DFT results

Al6WTi (#123), neutral titanium-on-tungsten antisite defect (TiW), pure-element reservoirs, 32-atom supercell
functional: MACE-MPA-0 (machine-learned potential)
defect formation energy: -0.93 eV

CsCl-type rhodium aluminide, (110) surface plane, slab thickness = 10.6 Å
functional: DFT-PBEsol
calculated band gap: 0.00 eV

AlIn2P2As (#156), (11-20) surface plane, slab thickness = 4.1 Å
functional: SCAN
remark: doubtful: it includes the strain energy of another functional's geometry
surface energy: 0.57 J/m2

InSbSe3, P substituting for Se (next to 3 Sb) in a sheet, 8.33% P
functional: DFT-HSE06
net spin moment of the cell: 1 μB
largest spin moment on one atom: 0.095 μB

rock-salt nickelous oxide, (110) surface plane, slab thickness = 4.3 Å
functional: DFT (LDA)
remark: doubtful
work function: 5.02 eV
experimental value: NiO (NaCl type, Fm-3m): work function 5.55 eV

wurtzite ZnTe (P63mc), (11-20) surface, 10.7 Å film
functional: DFT-PBE
calculated band gap: 2.00 eV
experimental value: ZnTe (P63mc): optical gap 3.13 eV (nanostructure, 1.5 nm, (11-20) face, UV-Vis absorption)

Zn2MgS2Se (#156), iodine dopant on a selenium site (ISe), +1.5% biaxial strain in the (0001) plane (indexed on the ordered cell), 1 in 4
functional: PW91
remark: doubtful: it includes the strain energy of another functional's geometry
substitution energy: 1.80 eV

Sn2Si4C3Ge3 (P3m1)
functional: DFT-PBEsol
energy of formation: 0.41 eV/atom

Al2Ga2SiO8 (#8), zinc dopant on an aluminum site (ZnAl) (6-fold site), 1 of 4 replaced
functional: DFT-PBE
substitution energy: 5.90 eV

TiSnSe4 (Imma), (110) surface, 5.2 Å film
functional: DFT-PBEsol
surface energy: 0.30 J/m2

GaBP2 (#160), (11-20) surface plane, slab thickness = 7.0 Å
functional: optB88-vdW
electron affinity: 4.58 eV

LaCeTeI2 (#160), two-dimensional crystal, N = 2 layers
functional: PBE+D3(BJ)
work function: 3.81 eV